Simulation summary

crystal; space group; method; result; expt.
Mn1 O6 Ta2; P-31m, no. 162; r2SCAN+U; "electron DOS effective mass 3.0 m₀; CB effective density of states at 300 K 1.3e+20 per cm³; energy separation to the next conduction band of the same spin 0.14 eV; hole effective mass mp* 3.6 m₀; valence-band density-of-states effective mass 9.3 m₀; valence band effective density of states Nv at 300 K 7.2e+20 per cm³"; -
Ga3Al2P3S3; Pmm2; r2SCAN meta-GGA; "electron DOS effective mass 0.53 m₀; CB effective density of states at 300 K 9.7e+18 per cm³; energy separation to the next conduction band 0.17 eV; hole effective mass mp* 1.3 m₀; valence-band density-of-states effective mass 3.3 m₀; valence band effective density of states Nv at 300 K 1.5e+20 per cm³"; -
B1 S1; R3m, no. 160; r2SCAN+rVV10; "electron DOS effective mass 4.2 m₀; CB effective density of states at 300 K 2.1e+20 per cm³; energy separation to the next conduction band 0.68 eV; hole effective mass mp* 0.64 m₀; valence-band density-of-states effective mass 1.2 m₀; valence band effective density of states Nv at 300 K 3.2e+19 per cm³"; hole mass 0.93 m_e (in the basal plane, 295 K, micro-ARPES)
B1 Cs3 Ge2 O7; C2/c, no. 15; r2SCAN meta-GGA; "electron DOS effective mass 0.44 m₀; CB effective density of states at 300 K 7.2e+18 per cm³; energy separation to the next conduction band 1.20 eV; hole effective mass mp* 13 m₀; valence-band density-of-states effective mass 14 m₀; valence band effective density of states Nv at 300 K 1.3e+21 per cm³"; -
Cl12 Co1 Y7; R-3, no. 148; r2SCAN+rVV10; "electron DOS effective mass 10 m₀; CB effective density of states at 300 K 8.5e+20 per cm³; energy separation to the next conduction band 0.08 eV; hole effective mass mp* 2.3 m₀; valence-band density-of-states effective mass 6.7 m₀; valence band effective density of states Nv at 300 K 4.3e+20 per cm³"; -
wurtzite BAs; P63mc; r2SCAN meta-GGA; "electron DOS effective mass 1.2 m₀; CB effective density of states at 300 K 3.5e+19 per cm³; energy separation to the next conduction band 1.69 eV; hole effective mass mp* 0.38 m₀; valence-band density-of-states effective mass 0.60 m₀; valence band effective density of states Nv at 300 K 1.2e+19 per cm³"; -
Au2 Ba1 O16 S4; C2/m, no. 12; r2SCAN meta-GGA; "electron DOS effective mass 18 m₀; CB effective density of states at 300 K 1.9e+21 per cm³; energy separation to the next conduction band 0.05 eV; hole effective mass mp* 8.7 m₀; valence-band density-of-states effective mass 12 m₀; valence band effective density of states Nv at 300 K 1.1e+21 per cm³"; -
F4 Li1 Mn1; P21/c, no. 14; r2SCAN+U; "electron DOS effective mass 6.8 m₀; CB effective density of states at 300 K 4.5e+20 per cm³; energy separation to the next conduction band of the same spin 0.00 eV; exchange splitting between the conduction band minima of the two spin channels 1.82 eV; hole effective mass mp* 2.9 m₀; valence-band density-of-states effective mass 2.2 m₀"; -
Cs1 Np1 O6 Pb1; Imma, no. 74; r2SCAN meta-GGA; "electron DOS effective mass 28 m₀; CB effective density of states at 300 K 3.7e+21 per cm³; energy separation to the next conduction band 0.00 eV; hole effective mass mp* 2.5 m₀; valence-band density-of-states effective mass 2.7 m₀; valence band effective density of states Nv at 300 K 1.1e+20 per cm³"; -
Nb1 O4 Tc1; I41md, no. 109; r2SCAN meta-GGA; "electron DOS effective mass 8.9 m₀; CB effective density of states at 300 K 6.7e+20 per cm³; energy separation to the next conduction band of the same spin 0.00 eV; hole effective mass mp* 1.3 m₀; valence-band density-of-states effective mass 4.7 m₀; valence band effective density of states Nv at 300 K 2.6e+20 per cm³"; -
Ce1 Cl2 Se2 Tl2; I4/mmm, no. 139; r2SCAN+rVV10; "electron DOS effective mass 36 m₀; CB effective density of states at 300 K 5.4e+21 per cm³; energy separation to the next conduction band 0.04 eV; hole effective mass mp* 0.48 m₀; valence-band density-of-states effective mass 1.4 m₀; valence band effective density of states Nv at 300 K 4.2e+19 per cm³"; -
C9H16BNS; Cc; r2SCAN+rVV10; "electron DOS effective mass 6.0 m₀; CB effective density of states at 300 K 3.7e+20 per cm³; energy separation to the next conduction band 0.18 eV; hole effective mass mp* 20 m₀; valence-band density-of-states effective mass 10 m₀; valence band effective density of states Nv at 300 K 8.2e+20 per cm³"; -